First-principles data

| formula | space group | case | measured | theory | remark | result |
|---|---|---|---|---|---|---|
| cubic ordered Hf₀.₇₅Ti₀.₂₅N | Pm3̄m, No. 221 | neutral Hf-site vacancy (V_Hf), vs. pure elements, 32 atoms/cell | - | DFT-PBEsol | doubtful: it includes the strain energy of another functional's geometry | formation enthalpy 3.35 eV |
| trigonal InAgAu₃(112̄0) | P3m1, No. 156 | 9.2 Å slab | - | DFT-PBEsol | - | calculated VBM–CBM gap 0.00 eV |
| tetragonal GaSe | I4/mcm, No. 140 | - | GaSe (layered bulk, P-6m2): band gap 2.1 eV (photoluminescence) | DFT-HSE06 | doubtful: the step to a band edge, which was taken from another method's bands, may not hold here | calculated VBM–CBM gap 0.00 eV |
| monoclinic ordered W₀.₅Mo₀.₅Si₂ | C2/m, No. 12 | - | - | MACE-MPA-0 (machine-learned potential) | without LO-TO splitting | top zone-centre optical mode 400 cm^-1 |
| trigonal VZrHfN₃ | P3m1, No. 156 | - | - | DFT-PBE | doubtful | bulk elastic modulus 257 GPa |
| orthorhombic HfTi₂CN₂(010) | Imm2, No. 44 | 6.5 Å slab | - | optB88-vdW | doubtful: it includes the strain energy of another functional's geometry | surface energy γ 1.75 J/m^2 |
| tetragonal AlLiS₂ | I4̄2d, No. 122 | - | - | DFT-PBE | - | density ρ 2.010 g/cm^3; avg. NN distance rNN 2.323 Å; cell parameter a 5.615 Å; length of lattice vector c 10.28 Å; average distance from Al to its 4 nearest neighbors 2.277 Å |
| PbSbO2Br | I4mm | (100) surface, 5.9 Å film | - | RPBE | - | surface energy γ 0.36 J/m^2 |
| Zr2InC MAX phase | P63/mmc | Al substituting for In, 25% Al | - | revTPSS | - | density of states within about 0.4 eV of the Fermi energy 0.346 states/eV per atom |
| AlCl3 | C2/m | sheet, 2 layers | - | r2SCAN+D4 | - | cleavage energy 0.16 J/m^2 |
| GeS | - | neutral Ge-on-S antisite (Ge_S) in a sheet, simulation box of 32 atoms | - | DFT-r2SCAN | - | E_vac − E_CBM 4.30 eV |
| NbWSi4 | Cmmm | (100) surface, 9.1 Å film | - | vdW-DF-cx | - | density of states within about 0.2 eV of the Fermi energy 0.552 states/eV per atom |